Calculated properties

Au2SnSb (R3m) by HSE06 hybrid DFT -> theoretical energy band gap 0.00 eV
C3 N6 Y2 (C2/m) by r2SCAN meta-GGA -> ΔEf -0.97 eV/atom
GaAl2N3 (P-3m1) by HSE06+BSE -> refractive index n at 589 nm with electron-hole interaction 2.444 [observed: GaAl2N3 (alloy, P63mc): refractive index = 2.176 (film, in the basal plane, prism coupling at 632.8 nm)]
V2Al (I4/mmm) by DFT-LDA -> electronic density of states near the Fermi level (within about 0.2 eV) 0.897 states/eV per atom, average band velocity magnitude at EF 2.882 10⁵ m/s
WRh5Al4 (P4/mmm) by HSE06 hybrid DFT -> electronic density of states near the Fermi level (within about 0.2 eV) 0.191 states/eV per atom
Cu2 Mo1 Rh4 W1 (Cmmm) by rVV10 (remark: doubtful: it includes the strain energy of another functional's geometry) -> ΔEf -0.10 eV/atom
Ga1 In1 P1 Sb1 (Pmm2), using the InGaAsSb cell parameters by CHGNet 0.3.0 (machine-learned potential) (remark: without LO-TO splitting) -> highest phonon wavenumber at q = 0 (without LO–TO splitting) 208 cm⁻¹
Ag1 Al4 Cu1 (P3m1) by PET-OMAD-S (machine-learned potential) -> ΔEf -0.02 eV/atom
Bi1 I6 Rh1 (C2), uniaxial strain ∥ [100]: -1.5% by r²SCAN+D3(BJ) -> longest I–X distance (X = first-shell neighbor) 3.050 angstrom, average strain perpendicular to the loading direction 0.378 %
InGaB2N4 (R3m) by r2SCAN meta-GGA -> harmonic mean of the directional hole effective masses 0.584 m₀
Bi1 Ca2 O1 Sb1 Sr2 (I4mm), uniaxial strain ∥ [001]: -1% by MS-PBEl -> volume 29.1 Å³/atom
Ag2 Ba3 Ca1 Ir2 N2 (Fmmm) by MACE-MPA-0 (machine-learned potential) -> volume 25.2 Å³/atom
Ca4 Pb1 Te5 (I4/mmm), at 1 GPa by r2SCAN meta-GGA -> volume strain εV -2.323 %
In1 Nb1 Ti2 (Cmmm) by optB88-vdW -> electronic density of states near the Fermi level (within about 0.4 eV) 1.108 states/eV per atom
Hg2 Mg1 Se5 Zn2 (I-4m2) by vdW-DF3-opt2 -> ΔEf -0.56 eV/atom
Hf2 N4 O1 S1 Ti2 (Amm2) by HISS+SOC (remark: doubtful) -> conduction-band effective mass 0.39 m₀
Ba1 O4 Sr1 (Cmmm), (100) in-plane biaxial strain of -0.5% by HSE06 hybrid DFT -> theoretical energy band gap 4.21 eV
C4 N2 Ta3 Ti3 (P4mm) by PET-OMAD-S (machine-learned potential) -> ΔEf -1.12 eV/atom
Al1 Au6 Pd1 (I4/mmm) by PET-OMat-S (machine-learned potential) -> lowest zone-center optical phonon frequency (negative if imaginary) 41.46 cm⁻¹
As1 Cu1 Rb5 Sb1 (R3m) by DFT-LDA -> theoretical smallest valence-to-conduction band gap at the same k-point 0.521 eV
Ba3 S8 Sn2 Sr1 (C2) by MACE-MPA-0 (machine-learned potential) -> ΔEf -1.42 eV/atom
Al1 Pd1 Zr1 (P6_3/mmc), using the ZrNiAl cell parameters by vdW-DF-C09 -> electronic density of states near the Fermi level (within about 0.2 eV) 0.424 states/eV per atom
O1 Sc6 (P-31m), uniaxial strain ∥ [0001]: -1.5% by SevenNet-l3i5 (machine-learned potential) (remark: without LO-TO splitting) -> highest phonon wavenumber at q = 0 (without LO–TO splitting) 444 cm⁻¹
NbPt (Amm2) by r2SCAN meta-GGA -> longest Nb–X distance (X = first-shell neighbor) 3.062 angstrom
Au1 Sn1 (Pm-3m) by MACE-MPA-0 (machine-learned potential) -> ΔE relative to P63/mmc 123.7 meV atom⁻¹
I2 K1 Tl1 (R3m) by DFT (PBEsol) -> theoretical energy band gap 2.65 eV
TaNbMo2P4 (Amm2) by r2SCAN meta-GGA -> room-temperature resistivity 20.3 μΩ cm
VPd3 (Pm-3m), +2.25% uniaxial strain along [111], other dimensions held by PBEsol+DMFT (remark: not the ground state) -> highest long-lived on-site d-electron moment in the paramagnetic (PM) phase 1.794 μB, largest instantaneous d-shell moment m_inst 2.481 μB, m*/m_band 2.658
Cl2 Mn1 O2 Sr2 (I4/mmm), ε = +1.6% along [001], all other strain components zero by DFT-LDA -> electronic density of states near the Fermi level (within about 0.2 eV) 0.339 states/eV per atom, spin polarization near EF -73.76 %, largest on-site spin moment 3.833 μB
Al1 Nb1 O6 Pb2 (I4/m) by HSE06 hybrid DFT -> ΔEf -2.16 eV/atom
Ag2CdGeS2Te2 (C2) by HSE06 hybrid DFT -> theoretical energy band gap 1.06 eV
Ag (Fm-3m), +1.6% uniaxial strain along [111], other dimensions held by r2SCAN meta-GGA -> ρab (phonon-limited, 300 K) 1.896 μΩ cm, phonon-induced electrical resistivity in the c direction at 300 K 1.968 μΩ cm, λep 0.152, electron mean free path (EMFP) at 300 K 46.14 nm [observed: unstrained Ag (Fm-3m): resistivity = 1.6 μΩ cm (300 K), electron–phonon coupling constant = 0.1 (point-contact (transport-like) lambda, free-electron model, point-contact spectroscopy); unstrained Ag (fcc, Fm-3m): resistivity = 1.63 μΩ cm]